1. gadolinium fluorosulfide [P4/nmm]: vdW-DF2 (remark: without LO-TO splitting) highest phonon wavenumber at q = 0 (without LO–TO splitting) 335 cm^-1
2. CaSr3S4 [P4/mmm], +3% biaxial strain in the (100) plane, other dimensions held: r2SCAN+D3(BJ)-ATM (remark: without LO-TO splitting) highest phonon wavenumber at q = 0 (without LO–TO splitting) 264 cm^-1
3. TiIrRhSn [I-4m2]: SevenNet-0 (machine-learned potential) (remark: without LO-TO splitting) highest phonon wavenumber at q = 0 (without LO–TO splitting) 175 cm^-1
4. In$_2$GaAlP$_4$ [Pm], -1% uniaxial deformation along [010]: PET-OMAD-S (machine-learned potential) (remark: without LO-TO splitting) highest phonon wavenumber at q = 0 (without LO–TO splitting) 410 cm^-1
5. LiK2BiBr6 [R3]: PET-MAD-S 1.6 (machine-learned potential) (remark: without LO-TO splitting) highest phonon wavenumber at q = 0 (without LO–TO splitting) 209 cm^-1
6. MgCu$_2$SnSe$_4$ [I-4]: GGA-PBEsol (remark: without LO-TO splitting) highest phonon wavenumber at q = 0 (without LO–TO splitting) 281 cm^-1
7. Sr$_2$Zn$_4$AlGaGe$_2$ [Amm2]: GGA-PBEsol (remark: without LO-TO splitting) highest phonon wavenumber at q = 0 (without LO–TO splitting) 323 cm^-1
8. ordered Mg$_{0.6}$Zn$_{0.4}$O [I4/mmm], P = 6 GPa: GGA-PBEsol (remark: without LO-TO splitting) highest phonon wavenumber at q = 0 (without LO–TO splitting) 629 cm^-1
9. Ga$_2$NP [R3m], (0001) in-plane biaxial strain of +3%, no out-of-plane cell relaxation: SevenNet-0 (machine-learned potential) (remark: without LO-TO splitting) highest phonon wavenumber at q = 0 (without LO–TO splitting) 479 cm^-1
10. normal spinel copper(II) gallate: PET-OMat-S (machine-learned potential) (remark: without LO-TO splitting) highest phonon wavenumber at q = 0 (without LO–TO splitting) 624 cm^-1
11. wurtzite cadmium sulfide, -2.25% uniaxial deformation along [1-100]: HISS+SOC (remark: without LO-TO splitting) highest phonon wavenumber at q = 0 (without LO–TO splitting) 310 cm^-1 [experimental value: CdS (F-43m): highest zone-centre phonon 246 cm⁻¹ (film, 4.1 nm, 100 K, in situ resonant Raman)]
12. Ga4PAsSb2 [Pmm2], +1.5% uniaxial strain along [010]: r²SCAN (remark: without LO-TO splitting) highest phonon wavenumber at q = 0 (without LO–TO splitting) 324 cm^-1